Benchmark for C7H5NO5 (P-1)

Volume: experiment: 9.91 Å³/atom (120 K, diffraction); 9.91 Å³/atom (120 K, diffraction) | calculated: SevenNet-0+D3(BJ) (machine-learned potential) 10.32 Å³/atom; r2SCAN+D4 9.646 Å³/atom; r2SCAN+rVV10 9.41 Å³/atom; HSE06+D3 9.874 Å³/atom; PET-OMat-S+D3(BJ) (machine-learned potential) 9.812 Å³/atom; r2SCAN+D3(BJ)-ATM 9.692 Å³/atom; r2SCAN+D3(BJ) 9.581 Å³/atom; rVV10 9.642 Å³/atom